(11-20)-oriented WC-type WN surface, 5.7 Å film by PBE → electron work function 4.4 eV; vs measured: WN (phase not stated): work function = 5 eV
TaIrSi (Pnma), (010) surface, 7.6 Å film by rev-vdW-DF2 → electron work function 5.1 eV
(110)-oriented TaTe4 surface (P4/mcc), 9.2 Å film by r2SCAN → electron work function 4.1 eV
(100)-oriented Ta5MoC6 surface (C2/m), 14.1 Å film by PBEsol → electron work function 4.3 eV
(111)-oriented MnCo3 surface (Pm-3m), 5.9 Å film by PBEsol (remark: doubtful) → electron work function 5.3 eV
(010)-oriented WMoGeSi3 surface (Amm2), 9.1 Å film by r2SCAN → electron work function 4.3 eV
(001)-oriented PdSe2 surface (Pa-3), 12.2 Å film by LDA → electron work function 5.1 eV; vs measured: PdSe2 (puckered pentagonal layered, Pbca): work function = 4.88 eV (film, 20 layers, Kelvin probe force microscopy)
(110)-oriented B2 IrAl surface, 8.4 Å film by LDA → electron work function 5.3 eV